First-principles data

Formula  Space group  Case  Theory  Remark  Theoretical minimum direct band gap [eV]  lab value
GaAlSb2  R3m  -  PBE0@PBE  -  1.472  -
W2MoO9  Cmmm  -  HSE06@PBE  -  2.611  -
PbSnO2  Cmc21  1.5 GPa  HSE06  -  2.295  -
In7GaTe4Se4  Pm  +1% uniaxial strain along [100]  LDA  doubtful: the gap is so narrow that the bands may be crossed or inverted  0.099  -
NaLaZr2O6  Imm2  uniaxial strain ∥ [010]: +1%  HSE06@PBE  -  5.845  -
Pb2ZrHfO6  R3m  -  GW (G₀W₀@PBE)  -  3.727  -
SiGe  R3m  -  rSCAN  -  0.862  -
Ge3SiO8  C2/m  uniaxial strain ∥ [001]: -1.6%  WC  -  2.405  -
Ge2Sc2Te5  P-3m1  uniaxial strain ∥ [0001]: -0.75%  B3LYP  -  1.504  -
fluorite calcium difluoride  -  -  HSE06@PBE  -  9.820  smallest direct gap = 12.1 eV (far-UV reflectance)
InGaP2  P3m1  lattice parameters set to InGaAs2 values  PBE  doubtful: the gap is so narrow that the bands may be crossed or inverted  0.137  unstrained Ga0.5In0.5P (alloy, F-43m): band gap = 1.85 eV (direct)
WMoTe4  P-6m2  -  optB88-vdW  -  0.789  -
Zn4TeSe3  R3m  -  LAK  -  1.413  -
ZrNCl  R-3m  -1.5% biaxial strain in the (0001) plane  HSE06  -  3.351  unstrained ZrNCl (R-3m): smallest direct gap = 3.4 eV (at an unstated temperature, by optical absorption)
Sr2SnTiO6  I4/m  -  HSEsol  -  4.685  -
Pb3HfTi2O9  Cmm2  -  PBE+U  -  2.785  -
Ga3Al5N8  Cm  -  PBE  -  3.383  -
MgZnSe2  P-4m2  -  PBE  -  1.723  -
ZrAsBr  -  isolated sheet, +1% in-plane biaxial strain  PBE  -  1.938  -
Sr2ZrPbO6  Fm-3m  lattice parameters set to Ba2ZrPbO6 values  PBE  -  2.436  -
rock-salt CaTe  Fm-3m  -  LDA  -  2.421  -
tetragonal silver gallium disulfide  -  -  PBE  -  0.931  band gap = 2.73 eV (direct)
ScPb2BiO6  Amm2  on the lattice of ScPb2TaO6  PBEsol  doubtful: the gap is so narrow that the bands may be crossed or inverted  0.111  -
lithium hexafluorostannate  P-31m  uniaxial strain ∥ [11-20]: +1%  HSE06  -  7.346  -
In3Ga2AlP6  Cm  -  HSEsol  -  1.782  -
PbTiO2S  P4mm  -  WC  -  1.412  -
tetragonal zirconium oxide sulfide  P4/nmm  uniaxial ε_[110] = -3%, ε_⊥ = 0  PBE  -  0.640  -
Rb2Pd3S4  Fmmm  -  vdW-DF-cx  -  1.228  -
3C-carborundum  F-43m  +1% biaxial strain parallel to (001)  GW (G₀W₀@PBEsol)  -  5.528  unstrained SiC (cubic, F-43m): smallest direct gap = 6.0 eV (300 K)
zinc-blende CdTe  F-43m  -1% uniaxial strain along [001]  HSE06  -  1.141  unstrained CdTe (F-43m): band gap = 1.45 eV (bulk)
WMo3S3Se5  P3m1  +3% biaxial strain parallel to (0001)  PBE+D3(BJ)  -  0.948  -
α-divanadium pentoxide  Pmmn  -  HSE06  -  3.558  smallest direct gap = 2.3 eV (powder, diffuse reflectance)